DFT results

We ran DFT-r2SCAN on NbPt [Pmma] and found that its lattice constant a is 4.624 Å, its b lattice parameter is 2.789 Å, its c is 5.032 Å, its mass density is 14.74 g/cm3, its mean nearest-neighbor separation is 2.789 Å and its shortest Pt–X distance (X in the first shell) is 2.789 Å. When Li2Be2PAs [#99] is calculated with DFT-r2SCAN, the lattice constant a is 3.673 Å, the c is 6.095 Å, the mass density is 2.782 g/cm3 and the mean nearest-neighbor separation is 2.374 Å. We ran DFT-r2SCAN on YScInN3 [#107] (+0.8% (001) biaxial strain) and found that its lattice constant a is 3.360 Å, its c is 13.97 Å, its mass density is 6.119 g/cm3, its mean nearest-neighbor separation is 2.265 Å, its shortest Sc–X distance (X in the first shell) is 2.226 Å and its maximum distance from Sc to its first-shell neighbors is 2.376 Å. When MgGeN2 [#160] is calculated with DFT-r2SCAN, the lattice constant a is 3.199 Å, the c is 16.15 Å, the mass density is 4.349 g/cm3, the mean nearest-neighbor separation is 1.874 Å, the shortest Ge–X distance (X in the first shell) is 1.757 Å and the maximum distance from Ge to its first-shell neighbors is 1.757 Å. Measurements on MgGeN2 (Pna21) find a density of 4.41 g/cm³ (X-ray density, X-ray powder diffraction). We ran DFT-PBEsol on cubic ReO3 (under 12 GPa) and found that its lattice constant a is 3.694 Å, its mass density is 7.716 g/cm3, its mean nearest-neighbor separation is 1.847 Å, its shortest Re–X distance (X in the first shell) is 1.847 Å, its maximum distance from Re to its first-shell neighbors is 1.847 Å and its relative volume change is -4.113 %. As measured, ReO3 (Pm-3m) at ambient pressure has a density of 7.43 g/cm³. As measured, ReO3 (cubic ReO3 type, Pm-3m) at ambient pressure has a = 3.748 Å (X-ray diffraction). We ran DFT-r2SCAN on Y2CuAgC [#123] and found that its lattice constant a is 4.969 Å, its c is 3.823 Å, its mass density is 6.357 g/cm3, its mean nearest-neighbor separation is 2.385 Å and its mean interatomic distance between silver and its 22 nearest neighbouring atoms is 3.580 Å. We ran DFT-r2SCAN on Heusler Rh2CuSn [Fm-3m] and found that its lattice constant a is 6.154 Å, its mass density is 11.06 g/cm3 and its mean nearest-neighbor separation is 2.665 Å. Measurements on Rh2CuSn (Fm-3m) find a = 6.146 Å (Heusler). We ran DFT-r2SCAN on Hf2TiNbN4 [P2/m] and found that its lattice constant a is 5.392 Å, its b lattice parameter is 3.144 Å, its c is 5.466 Å, its mass density is 10.54 g/cm3, its mean nearest-neighbor separation is 2.205 Å and its lattice angle β of the conventional cell is 109.6 °. We ran DFT-r2SCAN on ordered Hf1.5Zr0.5Pd [#99] and found that its lattice constant a is 3.286 Å, its c is 10.81 Å, its mass density is 11.95 g/cm3, its mean nearest-neighbor separation is 2.874 Å and its mean interatomic distance between zirconium and its 14 nearest neighbouring atoms is 3.161 Å. When La2YFe3Si6 [#12] is calculated with DFT-r2SCAN, the lattice constant a is 6.779 Å, the b lattice parameter is 11.73 Å, the c is 5.742 Å, the mass density is 5.558 g/cm3, the mean nearest-neighbor separation is 2.506 Å and the lattice angle β of the conventional cell is 113.1 °. We ran DFT-r2SCAN on Ge5C3 [#8] and found that its lattice constant a is 10.99 Å, its b lattice parameter is 3.409 Å, its c is 6.225 Å, its mass density is 5.736 g/cm3, its mean nearest-neighbor separation is 1.912 Å and its lattice angle β of the conventional cell is 97.88 °. When LaMnGe [P4/nmm] is calculated with DFT-PBEsol, the lattice constant a is 4.057 Å, the c is 7.448 Å, the mass density is 7.219 g/cm3 and the mean nearest-neighbor separation is 2.658 Å. In the lab, it shows a = 4.254 Å. We ran DFT-r2SCAN on ordered In0.5Al0.5P [#115] (+1% (110) biaxial strain) and found that its lattice constant a is 4.013 Å, its c is 5.747 Å, its mass density is 3.657 g/cm3, its mean nearest-neighbor separation is 2.433 Å, its shortest Al–X distance (X in the first shell) is 2.395 Å and its maximum distance from Al to its first-shell neighbors is 2.395 Å. We ran DFT-r2SCAN on NH4At [#44] and found that its lattice constant a is 5.391 Å, its b lattice parameter is 7.427 Å, its mass density is 3.659 g/cm3, its mean nearest-neighbor separation is 1.298 Å, its shortest At–X distance (X in the first shell) is 2.651 Å and its maximum distance from At to its first-shell neighbors is 2.909 Å. We ran DFT-r2SCAN on hexagonal Pd2Ge [#189] and found that its lattice constant a is 6.682 Å, its c is 3.500 Å, its mass density is 10.51 g/cm3, its mean nearest-neighbor separation is 2.530 Å, its shortest Pd–X distance (X in the first shell) is 2.479 Å and its maximum distance from Pd to its first-shell neighbors is 2.909 Å. In experiments on it, a = 6.712, c = 3.408 Å (Fe2P type) and the density is 10.69 g/cm³ (Fe2P type, X-ray density). We ran DFT-r2SCAN on CoSn2 [#225] and found that its lattice constant a is 6.141 Å, its mass density is 8.502 g/cm3, its mean nearest-neighbor separation is 2.659 Å, its shortest Sn–X distance (X in the first shell) is 2.659 Å and its maximum distance from Sn to its first-shell neighbors is 2.659 Å.